Computed values

orthorhombic Sr2CaAlO4F (space group No. 46); hybrid DFT (HSE06); calculated direct band gap 6.56 eV
monoclinic SrAuO2(001) (space group No. 12); DFT (r2SCAN); surface formation energy 0.91 J/m^2
trigonal CsRb2Sb2Cl9 (space group No. 164); r2SCAN+rVV10; net spin moment 0.00 Bohr magnetons per atom
tetragonal CaFeO2(110) (space group No. 113); r2SCAN+U+rVV10; surface formation energy 1.24 J/m^2
monoclinic Rb3ReN3 (space group No. 14); hybrid DFT (HSE06); calculated VBM–CBM gap 2.39 eV
AgIn2SbTe2 (space group I-4m2); QSGW; calculated VBM–CBM gap 0.73 eV
hexagonal Ba3ZnSb2O9 (space group No. 194); DFT (r2SCAN); formation energy from the elements -2.32 eV per atom
trigonal La3Al4Si6(10-13) (space group No. 164); RPBE; energy of hydrogen adsorption with the revised Perdew–Burke–Ernzerhof (RPBE) functional -0.31 eV
Er2MgSe4 spinel; r2SCAN+rVV10; B_0 61 GPa
tetragonal ordered PdIn0.5Al0.5 (space group No. 123); DFT (r2SCAN); shear modulus 47 GPa; elastic modulus 128 GPa
Th2Ag (space group I4/mcm); r2SCAN+rVV10; volume 27.5 Å³/atom [measured: volume = 28.06 Å³/atom (diffraction)]
monoclinic RbCuPdS5 (space group No. 11); r2SCAN+rVV10; net spin moment 0.00 Bohr magnetons per atom
tetragonal europium oxyiodide (EuOI) (space group No. 129); r2SCAN+rVV10; calculated VBM–CBM gap 0.00 eV
tetragonal Ta5GeSi2(103) (space group No. 140); DFT (r2SCAN); surface formation energy 2.72 J/m^2
BeIn2Se4 (space group I-4); r2SCAN+rVV10; volume 25.1 Å³/atom
tetragonal TmOBr (space group No. 129); HSE06+D3 (remark: 4f levels left out); calculated VBM–CBM gap 5.50 eV
rhombohedral Sc3GaO6 (space group No. 148); r2SCAN+rVV10; crystal elongation from the Wulff construction 1; particle flatness (Wulff model) 1; area fraction of the dominant facet family in the Wulff shape 35 %; average surface energy of the equilibrium crystal shape 1.66 J/m^2; formation energy of a 5 nm nanoparticle -3.313 eV per atom; sphericity (Wulff construction) 0.936
Fe3ZnC (space group R-3m); DFT (r2SCAN); net spin moment 0.00 Bohr magnetons per atom
rhombohedral carbon dioxide (CO2) (space group No. 167), (10-14) surface; DFT (r2SCAN); surface formation energy 0.05 J/m^2
rhombohedral Sc4TiN4(0001) (space group No. 166); DFT (r2SCAN); WF 4.64 eV
orthorhombic CaPdCu(110) (space group No. 74); DFT (r2SCAN); WF 3.08 eV
tetragonal Ca4As2S (space group No. 122); hybrid DFT (HSE06); calculated VBM–CBM gap 2.39 eV
cubic ZnSc2S4(311) (space group No. 227); r2SCAN+rVV10; surface formation energy 0.91 J/m^2
cubic AgGa5O8 (space group No. 216); r2SCAN+rVV10; formation energy from the elements -1.80 eV per atom
HfTi3C2 (space group P-3m1), (20-21) surface; DFT (r2SCAN); WF 3.93 eV
tetragonal AgHg2AlS4 (space group No. 121), Hg-site Na (NaHg); the study of a defect (r2SCAN, against HSE06's band edges); defect formation energy for a midgap Fermi level, minimized over the allowed atomic chemical potentials 0.53 eV
monoclinic TlNbOI4(001) (space group No. 5); r2SCAN+rVV10; surface formation energy 0.24 J/m^2
tetragonal LiScCr2O8 (space group No. 119); r2SCAN+U; calculated density 3.42 g/cc; energy above the convex hull of competing phases 10 meV atom⁻¹
cubic WRu2Zn(111) (space group No. 225); DFT (r2SCAN); surface formation energy 3.15 J/m^2
tetragonal Ta5S2 (space group No. 139); r2SCAN+rVV10; volume 17.0 Å³/atom
tetragonal Zr8N5 (space group No. 115); DFT (r2SCAN); crystal elongation from the Wulff construction 1.01; particle flatness (Wulff model) 1; area fraction of the dominant facet family in the Wulff shape 57 %; average surface energy of the equilibrium crystal shape 1.73 J/m^2; formation energy of a 5 nm nanoparticle -1.296 eV per atom
Ru5Rh (space group Cm); DFT (r2SCAN); net spin moment 0.00 Bohr magnetons per atom